| Compound | Space group | expt. | Theory | Result |
|---|---|---|---|---|
| LiCrAsBr | P3m1 | - | MACE-MPA-0 (machine-learned potential) | polycrystalline shear modulus in the Voigt-Reuss-Hill approximation 19.20 GPa; aggregate Young's modulus Y (VRH) 49.91 GPa; elastic stiffness constant C11 70.00 GPa; elastic stiffness constant C12 29.83 GPa; elastic stiffness constant C13 22.78 GPa; elastic stiffness constant C33 82.77 GPa |
| Ti2HfMoC4 | P2/m | - | PET-OMat-S (machine-learned potential) | polycrystalline shear modulus in the Voigt-Reuss-Hill approximation 183.7 GPa; aggregate Young's modulus Y (VRH) 447.6 GPa; Poisson's ratio νH in the Hill approximation 0.218; speed of sound (longitudinal, polycrystalline) 7.943 km/s; transverse acoustic velocity vT in polycrystalline form 4.769 km/s; elastic Debye temperature θD 711.7 K |
| FeAs₂ | Pnnm | Debye temperature 510 K (single crystal, calorimetric, specific heat) | vdW-DF-cx+U | polycrystalline shear modulus in the Voigt-Reuss-Hill approximation 117.2 GPa; aggregate Young's modulus Y (VRH) 274.3 GPa; Poisson's ratio νH in the Hill approximation 0.170; speed of sound (longitudinal, polycrystalline) 6.219 km/s; transverse acoustic velocity vT in polycrystalline form 3.920 km/s; elastic Debye temperature θD 521.6 K |
| ordered HgSe₀.₇₅Te₀.₂₅ | P3m1 | - | Stillinger-Weber (force field) | polycrystalline shear modulus in the Voigt-Reuss-Hill approximation 16.83 GPa; aggregate Young's modulus Y (VRH) 45.21 GPa; elastic stiffness constant C11 70.43 GPa; elastic stiffness constant C12 37.65 GPa; elastic stiffness constant C13 34.93 GPa; elastic stiffness constant C33 77.13 GPa |